Calculated properties

## B2 ruthenium aluminide
revTPSS results
compression modulus: 222 GPa
lab value: bulk modulus 208 GPa

## lutetium nickel borocarbide (LuNi2B2C) [I4/mmm]
PBEsol, Reuss's bound at 300 K, on the crystal relaxed again in that results
compression modulus: 199 GPa

## α-silver gallium oxide
optB88-vdW results
compression modulus: 143 GPa
lab value: bulk modulus 169 GPa (3-layer polytype, powder, synchrotron XRD to 9.7 GPa)

## YAB (YAl3(BO3)4) [R32]
r2SCAN, Reuss's bound, as under hydrostatic pressure results
compression modulus: 196 GPa

## PbBi2S4 [Pnma]
MS2, Reuss's bound, as under hydrostatic pressure results
compression modulus: 16 GPa
lab value: bulk modulus 43.9 GPa (galenobismutite, single crystal, single-crystal X-ray diffraction)

## galena (PbS) [Fm-3m]
revTPSS results
compression modulus: 57 GPa
lab value: bulk modulus 52.9 GPa

## platinum (Pt) [Fm-3m]
LAK results
compression modulus: 208 GPa
lab value: bulk modulus 277 GPa (equation of state from compression to 100 GPa)

## LaPO4 [P21/c]
BLYP, Reuss's bound, as under hydrostatic pressure results
compression modulus: 93 GPa
lab value: bulk modulus 125 GPa (single crystal, high-pressure single-crystal X-ray diffraction)

## rock-salt strontium telluride [Fm-3m]
SCAN results
compression modulus: 37 GPa
lab value: bulk modulus 40 GPa

## AlB2-type hafnium diboride
DFT (PBE) results
compression modulus: 250 GPa
lab value: bulk modulus 282 GPa (powder, radial X-ray diffraction under pressure)

## Ca3Fe2Si3O12 [Ia-3d]
optB88-vdW results
compression modulus: 144 GPa
lab value: bulk modulus 157 GPa (andradite garnet, adiabatic)

## MgIn2S4 [Imma]
PBE0 results
compression modulus: 76 GPa

## BIBO (BiBO)
B3LYP, Reuss's bound, as under hydrostatic pressure results
remark: it relaxed far from the starting structure
compression modulus: 33 GPa
lab value: bulk modulus 38 GPa (high-pressure powder XRD)

## NaCl-type yttrium antimonide
HSE06+D3 results
compression modulus: 70 GPa
lab value: bulk modulus 66 GPa (NaCl type)

## CeNiC2 [Amm2]
BLYP, Reuss's bound, as under hydrostatic pressure results
compression modulus: 111 GPa

## rock-salt lithium bromide [Fm-3m]
r2SCAN+D4 results
compression modulus: 29 GPa
lab value: bulk modulus 23.8 GPa (rocksalt, 293 K)